First-principles data

Formula; Space group; Case; experimental value; Functional; Average volume per atom [A^3/atom]
LiSbS2; R-3m; +2% uniaxial strain along [11-20]; -; GGA-PBEsol; 20.0
NbVO5; Cm; -0.8% biaxial strain in the (001) plane; -; GGA-PBEsol; 12.8
SiO2; P6222; -; volume 13.23 Å³/atom (diffraction); GGA-PBEsol; 13.8
KRbSn2O3; R-3m; +0.8% biaxial strain in the (0001) plane; -; PBE+D3(BJ); 23.2
NbCl4; C2/m; at 1 GPa; NbCl4 (C2/m) at ambient pressure: volume 24.57 Å³/atom (diffraction); optB88-vdW; 23.5
PbSn4Te5; I4/mmm; +2% biaxial strain in the (100) plane; -; PET-MAD-S 1.6 (machine-learned potential); 33.9
dyscrasite (Ag3Sb); Pmm2; +2% biaxial strain in the (100) plane; unstrained Ag3Sb (Pmm2): volume 18.93 Å³/atom (diffraction); r²SCAN; 20.0
ScBiMn2O6; R3; -; -; GGA-PBE; 11.9
MgCdTe2; P-4m2; -; -; GGA-PBEsol; 33.8
boron arsenide (BAs); Fmm2; -; BAs (F-43m): volume 13.63 Å³/atom (diffraction); DFT-LDA; 18.2
In2NAs; R3m; -; -; GGA-PBE; 22.3
Ge5S2Se3; C2/m; at 0.5 GPa; -; GGA-PBEsol; 20.4
TiNbSiGe; Pmm2; -; -; GGA-PBE; 16.1
BaFeCoAs2; I-4m2; +1.2% biaxial strain in the (100) plane; -; GGA-PBE; 20.2
Ti4Al2CN; P-3m1; -1% biaxial strain in the (0001) plane; -; GGA-PBEsol; 13.1
PbCdS2; P3m1; -; -; GGA-PBEsol; 29.6
NiBrI; R3m; -; -; rev-vdW-DF2; 25.4
chalcopyrite CuInSe2; I-42d; at 4 GPa; CuInSe2 (I-42d) at ambient pressure: volume 24.24 Å³/atom (diffraction); GGA-PBEsol; 22.8
B1 lead selenide; -; -; volume 28.45 Å³/atom (120 K, diffraction); GGA-PBEsol; 28.3
RbTe2Se6; R-3m; -; -; GGA-PBEsol; 33.8
AuCuO; Cmme; at 6 GPa; -; DFT-LDA; 13.6
antiperovskite MgCCo3; -; spins ferromagnetic; -; GGA-PBE; 10.7
TaW; Cmmm; -1.5% uniaxial strain along [100]; -; EAM (force field); 16.7
In4P2AsSb; P-4m2; +0.75% biaxial strain in the (001) plane; -; GGA-PBEsol; 28.5